DFT results

ordered Na0.75Li0.25Cl (P-43m, #215) by MS2 -> volume 26.6 Å³/atom
O5Ta2 (C2/m, #12) by PET-MAD-S 1.6 (machine-learned potential) -> volume 17.3 Å³/atom; vs experiment: O5Ta2 (Pmmm): volume = 12.73 Å³/atom (diffraction)
ordered Ga1.5Al0.5O3 (Cm, #8), -1.6% biaxial strain in the (001) plane by GGA-PBEsol -> volume 10.1 Å³/atom
B2 RuTa by PET-OMat-S (machine-learned potential) -> volume 15.9 Å³/atom; vs experiment: volume = 16.19 Å³/atom (diffraction)